{"compound": "zinc-blende AlAs", "space_group": "F-43m", "system": "+1.6% biaxial strain in the (110) plane, other dimensions held", "measured": "unstrained AlAs (F-43m): smallest direct gap = 3.0 eV (298 K)", "method": "r2SCAN", "calculated min. direct gap [eV]": 2.280}
{"compound": "tetragonal PbTiO3", "space_group": "P4mm", "system": "+1.6% uniaxial strain along [001], other dimensions held", "method": "PBE0", "calculated min. direct gap [eV]": 4.603}
{"compound": "Pb3S2Se", "space_group": "I4/mmm, no. 139", "system": "(001) in-plane biaxial strain of -0.5%", "method": "GLLB-SC", "calculated min. direct gap [eV]": 0.764}
{"compound": "marcasite-type ruthenium diarsenide", "space_group": "Pnnm, no. 58", "system": "uniaxially strained by +1.5% along [010], zero transverse strain", "method": "PBEsol", "calculated min. direct gap [eV]": 0.787}
{"compound": "In5PAs2Sb2", "space_group": "Cm", "system": "-3.6% biaxial strain in the (010) plane, other dimensions held", "method": "HSE03", "calculated min. direct gap [eV]": 0.650}
{"compound": "ordered Na0.5Li0.5Ta0.5Nb0.5O3", "space_group": "R3, no. 146", "method": "PBE0@PBE", "calculated min. direct gap [eV]": 5.858}
{"compound": "ZnPb3O4 (zinc lead oxide)", "space_group": "P4mm, no. 99", "system": "uniaxially strained by +1% along [100], zero transverse strain", "method": "r²SCAN+rVV10", "calculated min. direct gap [eV]": 2.054}
{"compound": "w-BN", "space_group": "P63mc", "system": "+2.4% uniaxial strain along [1-100]", "measured": "BN (hexagonal (h-BN), P63/mmc): smallest direct gap = 6.4 eV (film, 300 K, photocurrent spectroscopy)", "method": "revPBE", "calculated min. direct gap [eV]": 7.696}
{"compound": "strontium titanate", "space_group": "P63/mmc, no. 194", "system": "-1% uniaxial deformation along [1-100]", "measured": "unstrained SrTiO3 (Pm-3m): smallest direct gap = 3.74 eV (photoelectrolysis quantum efficiency)", "method": "HSE06", "calculated min. direct gap [eV]": 3.367}
{"compound": "B6N5P", "space_group": "Cm, no. 8", "method": "r²SCAN+D3(BJ)-ATM", "calculated min. direct gap [eV]": 2.358}
{"compound": "O4SbTa", "space_group": "Cmmm, no. 65", "measured": "O4SbTa (Pna21): band gap = 3.7 eV (powder, diffuse reflectance)", "method": "HSE03", "calculated min. direct gap [eV]": 1.615}
{"compound": "zirconium tetrachloride", "space_group": "P2/c, no. 13", "system": "+1.2% uniaxial deformation along [100]", "method": "HSE06@PBE", "calculated min. direct gap [eV]": 5.197}
{"compound": "YSc6InN8", "space_group": "Pmm2", "method": "HSE06", "calculated min. direct gap [eV]": 1.342}
{"compound": "ordered GeZr0.5Ti0.5O3", "space_group": "P4mm, no. 99", "method": "GW (G0W0 from PBE)", "calculated min. direct gap [eV]": 3.428}
{"compound": "GeSi5", "space_group": "C2/m, no. 12", "system": "-1.5% uniaxial deformation along [001]", "method": "PBE", "calculated min. direct gap [eV]": 0.633}
{"compound": "aluminum phosphate", "space_group": "P3121, no. 152", "system": "cell parameters taken from FePO4", "method": "HSE03", "calculated min. direct gap [eV]": 6.861}